DFT results

Experiment gives ZrN (Fm-3m) a volume of 11.99 Å³/atom (diffraction). When rock-salt zirconium nitride is calculated with HSE03, the volume is 12 A^3/atom.
We ran r2SCAN on Cr₃N (P6₃22) and found that its volume is 10 A^3/atom.
When MnAsTe2 (R-3m) (4 + 4 superlattice) is calculated with PET-OMat-S (machine-learned potential), the volume is 25 A^3/atom.
We ran PBEsol on Ba₂CuAs (Fm3̄m) and found that its volume is 29 A^3/atom.
We ran PBEsol on Sr₄CuAuBi₂ (P4/nmm) (m/n superlattice, m = 2, n = 2) and found that its volume is 30 A^3/atom.
We ran BEEF-vdW on BaSrLa₂N₂O₂ (R3m) (m/n superlattice, m = 1, n = 1) and found that its volume is 19 A^3/atom.
In experiments on LaCuO3 (R-3c), the volume is 11.54 Å³/atom (diffraction). We ran PBEsol on rhombohedral LaCuO₃ and found that its volume is 11 A^3/atom.
When Fe₃Pd₂Pt₂Ni (P4/nmm) (m/n superlattice, m = 2, n = 2) is calculated with PBEsol, the volume is 13 A^3/atom.
When TaTiRu₂ (Pmma) (m/n superlattice, m = 1, n = 1) is calculated with PBEsol, the volume is 15 A^3/atom.
When GdAlGa (P6/mmm) (m/n superlattice, m = 1, n = 1) is calculated with PBEsol, the volume is 20 A^3/atom.
When MgCoPtIn (P4/mmm) (m/n superlattice, m = 1, n = 1) is calculated with PBEsol, the volume is 15 A^3/atom.
We ran PET-OMat-S (machine-learned potential) on MnFe₃PdNi (Pm) and found that its volume is 12 A^3/atom.